Cu2InAlO4 [P-3m1], (10-10) surface, 10.8 Å film by PBE+U+D3(BJ) → EA 4.62 eV
delta′-NbN [P63/mmc], (10-10) surface, 7.8 Å film by DFT-PBE → calculated band gap E_g 0.00 eV; vs measured: bulk NbN (δ, cubic, Fm-3m): band gap = 0 eV (a metal, no gap)
TiSn3S4Se4 [Cm], Br_S (site 2 of 3), 1 in 8 by SCAN → calculated widest gap in the density of states around E_F 0.411 eV, calculated highest occupied to lowest unoccupied eigenvalue gap 0.000 eV
cobalt monosilicide (CoSi), (001)-cut slab, about 9 Å thick, with Ni for the outermost Co by DFT-PBE → WF 4.66 eV
indium monotelluride (InTe) [P-6m2] by PBE+D3(BJ) → volume 35.0 Å³ per atom; vs measured: InTe (Fm-3m): volume = 29.22 Å³/atom (diffraction)
SnSiO4 [Cmmm], In_Si, 1 in 4 by MACE-MPA-0 (machine-learned potential) → substitutional energy 3.72 eV
GeSn4SiN8 [Pm] by DFT-PBE (remark: doubtful) → directional harmonic mean hole mass ⟨1/m_h*⟩⁻¹ 7.767 m₀
trigonal tellurium, Va_Te (q = 0), under +1% of biaxial strain in the (0001) plane, 27-atom cell, from the pure elements by PBEsol+D3(BJ) (remark: doubtful: it includes the strain energy of another functional's geometry) → defect formation enthalpy ΔH_f 1.77 eV; vs measured: Te (P3121): vacancy formation energy = 0.8 eV (single crystal, approximate, from quenched-in acceptor concentration attributed to vacancies, quenching)
MgZnO2 [C2/m] by MACE-MPA-0 (machine-learned potential) → formation energy -2.13 eV atom⁻¹
magnesia (MgO) [R-3m], Va_Mg (q = 0), under -2.4% of biaxial strain in the (111) plane, 32-atom cell by DFT-PBE (remark: doubtful: the moment doesn't fit the electron count, so bands are partly filled on this k-mesh) → total magnetization of the cell 1.723 μ_B, max. atomic spin moment m_s 0.142 μ_B
α-tin(001), 11.4 Å film, hydrogen-capped by PW91 → EA 4.55 eV
zinc telluride (ZnTe) [F-43m], (110) face, 10.9 Å film by DFT-PBE → EA 3.56 eV; vs measured: ZnTe (F-43m): electron affinity = 3.5 eV (approximate value)
rutile molybdenum dioxide(001) [P42/mnm], 8.0 Å film by revPBE → density of states within about 0.2 eV of the Fermi energy 0.590 states/eV per atom
LuZrPt2Au2 [Cm] by DFT-PBEsol (remark: doubtful: it includes the strain energy of another functional's geometry) → mixing energy relative to LuZrAu4 and LuZrPt4 in the C2/m structure -82.28 meV/atom
stannic oxide (SnO2) [P3121], (0001) face, 6.4 Å film by HSE06@PBE → calculated smallest valence-to-conduction band gap at the same k-point 2.951 eV; vs measured: SnO2 (P42/mnm): band gap = 3.5 eV (n-type electrode)
PtNiGe2 [Pmn21] by DFT-PBE → density of states within about 0.2 eV of the Fermi energy 0.332 states/eV per atom
GeSi2N4(010) [P21/m], 5.9 Å film by PBE+D3 (remark: doubtful: it includes the strain energy of another functional's geometry) → surface energy 2.61 J/m²
SrCaC2As4 [Pmmm], Na_Sr, 1 in 4 by DFT (LDA) → substitutional energy 1.73 eV
Au2Tl3Ga [Fmm2] by PET-OMAD-S (machine-learned potential) → Voigt–Reuss–Hill shear modulus 7.22 GPa, polycrystalline Young's modulus (Hill) 20.63 GPa, ω_max(Γ) of the simulation cell 139.1 1/cm, Voigt-Reuss-Hill Poisson ratio ν_VRH 0.429, polycrystalline longitudinal sound velocity 2.104 km/s, transverse sound velocity v_t of the polycrystalline aggregate 0.741 km/s
Zn5S2Te3 [R3m], (11-20) surface, 8.2 Å film by PBE0 → EA 2.81 eV
Cu3Al [Pmmn], (100) surface, 4.2 Å film by DFT-r2SCAN → WF 4.68 eV
Hf3ZrO8 [P-42m], Va_Hf (q = 0) (site 2 of 2), 24-atom cell by revPBE → total magnetization of the cell 4 μ_B, max. atomic spin moment m_s 0.695 μ_B
Bi2SbAsSe3Te3 [Pm] by DFT (LDA) (remark: doubtful: it includes the strain energy of another functional's geometry) → mixing energy relative to Bi2Sb2Se3Te3 and Bi2As2Se3Te3 in the Pm structure -7.169 meV/atom
lithium vanadium oxyfluoride (Li2VO2F) [C2/m], (110) face, 7.9 Å film by DFT-PBE → calculated band gap E_g 0.50 eV
aluminium tantalate (AlTaO4) [I-4m2], (100) face, 5.7 Å film by DFT (LDA) → valence band maximum below the vacuum level 6.34 eV
chromium silicon telluride (CrSiTe3), Si_Cr (q = 0) in a sheet, 30-atom cell by DFT-r2SCAN → WF 4.64 eV
TaNbAsP [Imm2], Ge_As, 1 in 9 by DFT-PBEsol → density of states within about 0.4 eV of the Fermi energy 0.248 states/eV per atom
In6Ga2Se5S3 [Pm], Br_Se (site 1 of 5), 20% Br by PBE+D3(BJ) (remark: doubtful: the moment doesn't fit the electron count, so bands are partly filled on this k-mesh) → total magnetization of the cell 0.507 μ_B, max. atomic spin moment m_s 0.034 μ_B
GeC7 [P-43m], Va_C (q = 0) (next to 4 C), 32-atom cell, Ge-rich by DFT-PBEsol (remark: doubtful: it includes the strain energy of another functional's geometry) → defect formation enthalpy ΔH_f 3.31 eV
HfTi2N2O [I4mm] by DFT-PBE → calculated band gap E_g 0.00 eV
YIr2Si2 [I4/mmm] by DFT-r2SCAN → density of states within about 0.4 eV of the Fermi energy 0.292 states/eV per atom
Na4Mg2Se3S [Fmm2] by MACE-MPA-0 (machine-learned potential) → transverse sound velocity v_t of the polycrystalline aggregate 2.208 km/s, θ_D from the mean sound velocity 241.5 K